Compound  Symmetry  System  Method  Remark  Result  expt.
LiAgAl2S4  I-4  -  HSEsol  -  computed widest band gap in the vicinity of the Fermi level 3.779 eV; computed HOMO-LUMO gap 3.779 eV  -
rhombohedral potassium niobium oxide  -  -  HSE06  -  computed widest band gap in the vicinity of the Fermi level 3.679 eV; computed HOMO-LUMO gap 3.679 eV  -
CaH2ZnSiO5  Cc  -  PBE0  -  computed widest band gap in the vicinity of the Fermi level 6.302 eV; computed HOMO-LUMO gap 6.302 eV  -
GeO8SnZn4  #12  neutral missing O atom (v_O) (next to 1 Ge and 3 Zn), 28-atom cell  HSE06  -  computed widest band gap in the vicinity of the Fermi level 2.155 eV; computed HOMO-LUMO gap 2.155 eV  -
O6PbSnSr2  #14  -  N12  doubtful: the result may have an error that comes from the set-up or the analysis  computed widest band gap in the vicinity of the Fermi level 1.241 eV  -
Al6GaN7  #44  substitutional Si impurity at the Al site (Si_Al) (site 3 of 3), 16.7% Si  mBJ  -  computed widest band gap in the vicinity of the Fermi level 3.951 eV; computed HOMO-LUMO gap 0.000 eV  -
CaIn2PbBr6  R3  -  PBEsol  -  computed widest band gap in the vicinity of the Fermi level 2.766 eV; computed HOMO-LUMO gap 2.766 eV  -
CrMgS4Sc  #74  substitutional Hf impurity at the Sc site (Hf_Sc), 1 in 4  PBEsol  doubtful: the moment doesn't fit the electron count, so bands are partly filled on this k-mesh  computed widest band gap in the vicinity of the Fermi level 0.544 eV; computed HOMO-LUMO gap 0.000 eV  -
cubic Y2O3  Ia-3  Sn substituting for Y (site 1 of 2), 1 in 16  GW (G0W0 from HSE06)  -  computed widest band gap in the vicinity of the Fermi level 2.987 eV; computed HOMO-LUMO gap 1.610 eV  undoped Y2O3 (cubic, Ia-3): band gap = 5.6 eV
Ba4O6Pt  #167  neutral Ba self-interstitial (Ba_i), 44-atom cell  DD-r²SCANH  -  computed widest band gap in the vicinity of the Fermi level 3.301 eV; computed HOMO-LUMO gap 3.301 eV; total magnetic moment per cell 2 Bohr magnetons; max. atomic spin moment m_s 0.511 Bohr magnetons  -
stannite copper cobalt tin selenide  -  substitutional Hg impurity at the Cu site (Hg_Cu), 1 in 8  HSE06  -  computed widest band gap in the vicinity of the Fermi level 0.826 eV; computed HOMO-LUMO gap 0.000 eV  -
eulytite (bismuth orthosilicate)  -  substitutional Zr impurity at the Bi site (Zr_Bi), 1 in 8  LDA  -  computed widest band gap in the vicinity of the Fermi level 3.423 eV; computed HOMO-LUMO gap 0.142 eV  undoped Bi4Si3O12 (I-43d): optical gap = 4.35 eV (single crystal, transmission cut-off wavelength)
half-Heusler GePdZr  #216  -  LC-ωPBE  -  computed widest band gap in the vicinity of the Fermi level 4.505 eV; computed HOMO-LUMO gap 4.505 eV  -
RbTlS  R3m  Ra substituting for Rb, 1 in 12  HSE06  -  computed widest band gap in the vicinity of the Fermi level 1.393 eV; computed HOMO-LUMO gap 0.554 eV; total magnetic moment per cell 1 Bohr magnetons; max. atomic spin moment m_s 0.093 Bohr magnetons  -
Ag3AsS4  Pmn21  Re substituting for As, 1 in 4  HSE06  -  computed widest band gap in the vicinity of the Fermi level 1.048 eV; computed HOMO-LUMO gap 1.048 eV; total magnetic moment per cell 2 Bohr magnetons  -
zinc-blende cadmium(II) sulfide  #216  substitutional Sc impurity at the Cd site (Sc_Cd), 1 in 16  HSE06  -  computed widest band gap in the vicinity of the Fermi level 2.188 eV; computed HOMO-LUMO gap 0.000 eV  undoped CdS (sphalerite, F-43m): band gap = 2.42 eV (298 K)
ordered Ga0.25Al0.75Sb  #25  neutral missing Al atom (v_Al) (site 1 of 2), 32-atom cell  DD-r²SCANH  doubtful: the moment doesn't fit the electron count, so bands are partly filled on this k-mesh  computed widest band gap in the vicinity of the Fermi level 0.753 eV; computed HOMO-LUMO gap 0.000 eV; total magnetic moment per cell 0.750 Bohr magnetons; max. atomic spin moment m_s 0.236 Bohr magnetons  -
Gd3InO6  Cmc21  neutral Gd interstitial, 40-atom cell  HSE06  -  computed widest band gap in the vicinity of the Fermi level 1.785 eV; computed HOMO-LUMO gap 0.302 eV; total magnetic moment per cell 90 Bohr magnetons; max. atomic spin moment m_s 6.924 Bohr magnetons  -
P2S6SbTl  #4  substitutional Cd impurity at the Tl site (Cd_Tl), 1 in 4  HSE06  -  computed widest band gap in the vicinity of the Fermi level 1.476 eV; computed HOMO-LUMO gap 1.476 eV; total magnetic moment per cell 1 Bohr magnetons; max. atomic spin moment m_s 0.338 Bohr magnetons  undoped P2S6SbTl (P21): band gap = 2.34 eV (powder, diffuse reflectance)
AcOH  R-3m  neutral Ac vacancy, 24-atom cell  HSE06  -  computed widest band gap in the vicinity of the Fermi level 3.667 eV; computed HOMO-LUMO gap 0.084 eV; total magnetic moment per cell 3 Bohr magnetons; max. atomic spin moment m_s 0.486 Bohr magnetons  -
SSe2  #4  substitutional As impurity at the Se site (As_Se) (site 2 of 2), 1 in 24  HSE06+D3(BJ)  doubtful  computed widest band gap in the vicinity of the Fermi level 1.244 eV  -
calcium scandate  #63  -  HSE06  -  computed widest band gap in the vicinity of the Fermi level 4.484 eV; computed HOMO-LUMO gap 4.484 eV  -
AgF6KSi  #149  neutral K self-interstitial (K_i), 27-atom cell  HSE06  -  computed widest band gap in the vicinity of the Fermi level 4.042 eV; computed HOMO-LUMO gap 0.000 eV  -
GeLa2O9Zr2  #12  substitutional N impurity at the O site (N_O) (site 3 of 7), 1 in 18  HSE06  -  computed widest band gap in the vicinity of the Fermi level 2.561 eV; computed HOMO-LUMO gap 2.561 eV; total magnetic moment per cell 1 Bohr magnetons; max. atomic spin moment m_s 0.633 Bohr magnetons  -